CaMg₂Bi₂ [P-3m1] by DFT (PBEsol) → volume 29.5 A^3/atom [lab value: volume = 29.57 Å³/atom (173 K, diffraction)]
ferroelectric lithium tantalate, Hf_Ta, 12.5% Hf doping by DFT (PBE) → lattice parameter a 5.206 Å, c-axis length 14.00 Å, mean dopant–neighbour distance over the 6 closest atoms 2.076 Å, ΔV/V (per-atom volumes) 1.049 %